PBEsol run on B6 P1 (space group R-3m) finished: a-axis lattice constant = 5.970 Å, cell parameter along the c axis = 11.78 Å, density = 2.626 g/cm³, average nearest-neighbor distance = 1.761 Å, shortest B nearest-neighbour distance = 1.732 Å, distance from boron to the furthest atom in its first coordination sphere = 1.909 Å; vs experimental value: a = 5.989, c = 11.859 Å (powder X-ray diffraction), density 2.6 g/cm³ (crystal or theoretical maximum density)
r²SCAN run on Al2 Y1 (space group Fd-3m) finished: density of electronic states g(E) within roughly 0.2 eV on either side of the Fermi level = 0.531 states/eV per atom
LDA run on Li4Cl3F (space group Pm-3m) finished: calculated energy gap = 5.5 eV
PBEsol run on Al2 Ga1 N4 Sc1 (space group P-42m) finished: a-axis lattice constant = 4.510 Å, cell parameter along the c axis = 4.564 Å, density = 4.018 g/cm³, average nearest-neighbor distance = 1.938 Å, shortest Al nearest-neighbour distance = 1.913 Å, distance from aluminum to the furthest atom in its first coordination sphere = 1.913 Å